First-principles data

monoclinic Sb₂Se₃ [C2/m] was studied in DFT-LDA, where its V/N equals 25.6 Å³ per atom. Experimentally, Sb2Se3 (Pnma) has a volume of 27.09 Å³/atom (diffraction). Within SevenNet-l3i5 (machine-learned potential), orthorhombic ZnGeCSe [I2₁2₁2₁] (biaxial ε∥ = +3%, (100) plane) is found to have a V/N of 18.0 Å³ per atom. Within DFT (PBE), orthorhombic MnFeCo₃Pt₃ [Pmmm] (remark: doubtful) is found to have a V/N of 13.3 Å³ per atom. hexagonal Mn₂AlAs₃ [P6̄m2] (under 3 GPa pressure) was studied in DFT (PBEsol), where its V/N equals 15.9 Å³ per atom. orthorhombic InB₃N₄ [Pmm2] was studied in DFT-LDA (remark: doubtful: it relaxed to a cell whose proportions differ from the given one's by over 8%), where its V/N equals 10.5 Å³ per atom. trigonal ZnHgSSe [P3m1] was studied in DFT (PBE), where its V/N equals 24.9 Å³ per atom. rhombohedral BaCaSe₂ [R3̄m] (under 6 GPa pressure) was studied in MACE-MPA-0 (machine-learned potential), where its V/N equals 28.3 Å³ per atom. Within DFT (PBE), trigonal NbSiC₂ [P3m1] is found to have a V/N of 12.4 Å³ per atom. Within CHGNet 0.3.0 (machine-learned potential), tetragonal Pb₂BiTaO₆ [P4/mmm] (under 6 GPa pressure) is found to have a V/N of 14.9 Å³ per atom. Within RPBE, cubic NiW₂ [Fm3̄m] is found to have a V/N of 16.3 Å³ per atom. Within DFT (PBE), BaPd2SbBi [Pmm2] (+2.4% biaxial strain in the (001) plane) is found to have a V/N of 26.6 Å³ per atom. Within SevenNet-l3i5 (machine-learned potential), monoclinic Mg₄ZrGeO₈ [C2/m] is found to have a V/N of 11.5 Å³ per atom. Within r2SCAN meta-GGA, Al2PAs [R3m] (+1.5% uniaxial strain along [0001]) is found to have a V/N of 21.9 Å³ per atom. trigonal Nb₂S₃Se [P3m1] (P3m1 atomic arrangement with 20% mixed pairs) was studied in GFN1-xTB (tight binding), where its V/N equals 16.5 Å³ per atom. Within r2SCAN+SOC, cubic LiZnAuSn [F4̄3m] (under 6 GPa pressure) is found to have a V/N of 16.2 Å³ per atom. tetragonal Ni₂NF [P4̄m2] was studied in PET-OMAD-S (machine-learned potential), where its V/N equals 10.0 Å³ per atom. Within DFT (PBEsol), tetragonal Cs₄NaLiSb₂Cl₁₂ [I4/mmm] (under uniaxial strain of -1% in the [001] direction) is found to have a V/N of 29.7 Å³ per atom. Within DFT (PBE), PdAuPb4Sb4 [C222] is found to have a V/N of 28.4 Å³ per atom. Within r2SCAN+D3(BJ)-ATM, tetragonal AgScBi₂O₇ [I4̄m2] (under 2.5 GPa pressure) is found to have a V/N of 14.8 Å³ per atom. Within DFT (PBE), tetragonal WMoCuAl₅ [P4/mmm] (biaxial ε∥ = -1.6%, (001) plane) is found to have a V/N of 14.4 Å³ per atom. Within revTPSS, W2MoGe3Si3 [I4mm] (-1% biaxial strain in the (001) plane) is found to have a V/N of 13.8 Å³ per atom. Within GFN1-xTB (tight binding), rhombohedral Ga₃NO₃ [R3̄m] (under uniaxial strain of +1% in the [112̄0] direction) is found to have a V/N of 11.4 Å³ per atom. Within DFT (PBE), cubic Cu [Fm3̄m] is found to have a V/N of 12.1 Å³ per atom. Experiment gives it a volume of 11.81 Å³/atom (diffraction). trigonal Ga₂AlSb₃ [P3m1] (biaxial ε∥ = +1%, (101̄0) plane) was studied in DFT (PBEsol), where its V/N equals 29.1 Å³ per atom. Within DFT-LDA, orthorhombic HfTiSi₂ [Cmmm] is found to have a V/N of 15.3 Å³ per atom. trigonal Mg₄S₃Te [P3m1] was studied in DFT (PBEsol), where its V/N equals 24.9 Å³ per atom. rhombohedral CsNiCl₃ [R3̄m] was studied in DFT (PBEsol), where its V/N equals 24.7 Å³ per atom. When CsNiCl3 (P63/mmc) is measured, the volume is 25.93 Å³/atom (100 K, diffraction). In7PAs6 [R3] was studied in r2SCAN+D3(BJ)-ATM, where its V/N equals 27.8 Å³ per atom. orthorhombic CaCd₂S₃ [Cmmm] was studied in DFT (PBEsol), where its V/N equals 23.6 Å³ per atom. Within PBE+D3(BJ), W2Mo2S5Se3 [P3m1] is found to have a V/N of 18.2 Å³ per atom. Within DFT (PBE), orthorhombic InGaSeTe [Fmmm] (biaxial ε∥ = +2.25%, (001) plane) is found to have a V/N of 30.0 Å³ per atom. Within DFT-LDA, bct Sn [I4/mmm] (biaxial ε∥ = -2.4%, (110) plane) is found to have a V/N of 25.5 Å³ per atom. Experiment gives unstrained Sn (I4/mmm) a volume of 29.51 Å³/atom (diffraction).